Computed values

When LuIrSi (Pnma, no. 62) is calculated with r²SCAN+rVV10, the formation energy is -1.19 eV per atom. We ran Boltzmann equation in r²SCAN, with Zr's mass set to 300 on Zr2N2Se (P6_3/mmc, no. 194) (temperature: 300, mass of: Zr, mass: 300.0) and found that its share of κ_lat due to interband phonon tunnelling at 300 K (r2SCAN, Boltzmann equation, mass substitution on one element) is 1 %, its four-phonon scattering fraction for heat-carrying modes at 300 K from the Boltzmann transport equation with r2SCAN and an altered atomic mass for one element is 3 % and its phonon mean free path at 50% cumulative lattice thermal conductivity at 300 K (BTE, r2SCAN, one element's mass changed) is 44.0 nm. We ran DFT-HSE06 on NaZn4P3 (R-3m) and found that its computed minimum vertical gap between the valence and conduction bands is 1.60 eV. We ran DFT-r2SCAN on LiHg2Zn (Cmcm, no. 63) and found that its D_calc is 10.76 g cm⁻³, its E_compound − E_competing phases is 43 meV per atom, its cohesive energy is 1.16 eV per atom and its electronic DOS g(EF) is 0.26 per eV per atom. When PdTi3S6 (P31m, no. 157) is calculated with DFT-HSE06, the computed electronic band gap is 0.45 eV. Experimentally, Os2Ge3 (Pbcn) has a density of 12.82 g/cm³ (orthorhombic, Ru2Si3 type). When Os2Ge3 (Pbcn, no. 60) is calculated with r²SCAN+rVV10, the D_calc is 13.00 g cm⁻³, the E_compound − E_competing phases is -1 meV per atom and the cohesive energy is 5.94 eV per atom. When KNbN2 (Pna21) is calculated with perturbation theory (r²SCAN), the ε∞ used in AMSET is 5.9. When AlI2Br (C2/m) is calculated with r²SCAN+rVV10, the net spin moment is 0.00 μB/atom. When LiAuSn (Pnma, no. 62) is calculated with DFT-r2SCAN, the computed electronic band gap is 0.00 eV. We ran r²SCAN+D4 on CdI2-type hafnium(IV) selenide and found that its E_exf per unit area is 13.7 meV Å⁻². Experimentally, Al2O3 (R-3c) has a static permittivity of 9 (substrate ceramic, at 1 MHz). We ran DFT-r2SCAN on sapphire (aluminum(III) oxide) and found that its static εr is 9.9. We ran r²SCAN+D4 on aurous sulfate (Au2SO4) (Ccce, no. 68) and found that its atomic volume is 15.6 Å³ per atom. When Bi2MgI2 (P-3m1) is calculated with r²SCAN+rVV10, the D_calc is 6.35 g cm⁻³, the E_compound − E_competing phases is 40 meV per atom and the cohesive energy is 2.66 eV per atom. When KCuHfS3 (Cmcm, no. 63) is calculated with DFT-r2SCAN (remark: without LO-TO splitting), the ω_max(Γ) is 344 1/cm. We ran r²SCAN+rVV10 on CsKI2F4 (C2/c, no. 15) and found that its formation energy is -2.03 eV per atom. We ran DFT-r2SCAN on ScCl2F (Immm, no. 71) and found that its atomic volume is 22.8 Å³ per atom. When K3Cu3P2 (R-3m) (temperature: 300) is calculated with r²SCAN+rVV10, the four-phonon (4ph) share of scattering among the phonons responsible for heat transport at 300 K from the Peierls–Boltzmann equation in r2SCAN is 24 % and the Λ50 at 300 K (phonon BTE, r2SCAN) is 12.0 nm. We ran r²SCAN+rVV10 on BaMo2As2 (Cm, no. 8) and found that its spin polarization P of the electric current (P < 0 for minority spin) is 0.0 %, its root-mean-square Fermi speed ⟨v_F²⟩^(1/2) is 1.98 10⁵ m/s, its min. plasma freq. over all directions is 0.85 eV, its electron mean free path–resistivity product λρ_0 is 57.9 10⁻¹⁶ Ω m², its ρλ figure of merit along the optimum axis is 33.6 10⁻¹⁶ Ω m² and its resistivity–mean free path product along the least favorable axis is 115.2 10⁻¹⁶ Ω m². When WO(SeO3)2 (P1) is calculated with r²SCAN+rVV10, the D_calc is 5.39 g cm⁻³, the E_compound − E_competing phases is 63 meV per atom and the cohesive energy is 4.70 eV per atom. When KTiF5 (P4/m, no. 83) is calculated with DFT-r2SCAN, the atomic volume is 16.4 Å³ per atom. When NaCaAs (P-62m) is calculated with DD-r²SCANH with spin-orbit coupling, the computed electronic band gap is 2.02 eV. When LaNi4Sb4 (Cmcm, no. 63) (element: La) is calculated with a learned potential, harmonic, on a structure that the potential relaxed and DFT didn't, the minimum optical mode frequency at Γ from a machine-learning force field (MLFF, imaginary modes negative) is 25 1/cm, the MLIP highest zone-center phonon frequency without the non-analytical correction is 267 1/cm, the MLIP-predicted frequency of the softest cell-doubling mode (negative for an unstable mode) is 22 1/cm, the imaginary soft-mode frequency from an ML potential (most negative value, 0 if none) is 0 1/cm, the upper limit of the phonon spectrum predicted by an ML potential is 267 1/cm and the mean phonon frequency ⟨ω⟩ (MLIP) is 137 1/cm. Experiment gives AgBr (Fm-3m) a cohesive energy of 2.55 eV per atom. Experiment gives AgBr (bromyrite, Fm-3m) a density of 6.473 g/cm³ (298 K). When B3 silver monobromide is calculated with DFT-r2SCAN, the D_calc is 5.12 g cm⁻³, the E_compound − E_competing phases is 32 meV per atom and the cohesive energy is 2.52 eV per atom. When lithium bichromate (Li2Cr2O7) (C2/m, no. 12) is calculated with DFT-r2SCAN, the formation energy is -1.96 eV per atom. In the lab, FeTiO3 (R-3) shows a volume of 10.53 Å³/atom (diffraction). When iron titanium trioxide (FeTiO3) (P-1, no. 2) is calculated with r²SCAN+U, the atomic volume is 10.6 Å³ per atom. When CsI (Pm-3m) is measured, the volume is 47.62 Å³/atom (diffraction). We ran r²SCAN+rVV10 on B2 caesium iodide and found that its atomic volume is 46.7 Å³ per atom. When Sc3Ti2N5 (I4/mmm, no. 139) is calculated with r²SCAN, for the best-conducting or the mean polarisation, the energy of the lowest-lying plasmon mode for the most conducting or the mean polarization is 1.74 eV. When ThMn4As4 (P2/m) is calculated with DFT-HSE06, the computed minimum vertical gap between the valence and conduction bands is 0.19 eV. We ran DFT-r2SCAN on K3PtH6 (R-3m, no. 166) and found that its net spin moment is 0.10 μB/atom. Experimentally, Tc2O7 (Pbca) has a density of 3.5 g/cm³. We ran r²SCAN+rVV10 on ditechnetium heptoxide (Tc2O7) (Pbca, no. 61) and found that its D_calc is 3.91 g cm⁻³, its E_compound − E_competing phases is -77 meV per atom and its cohesive energy is 5.08 eV per atom. When cadmium dithiocyanate (Cd(SCN)2) (Pnnm, no. 58) is calculated with DFT-r2SCAN, the D_calc is 2.59 g cm⁻³, the E_compound − E_competing phases is 311 meV per atom and the cohesive energy is 4.47 eV per atom. When ZnSnF6 (R-3) is calculated with DFT-r2SCAN, the static εr is 5.9.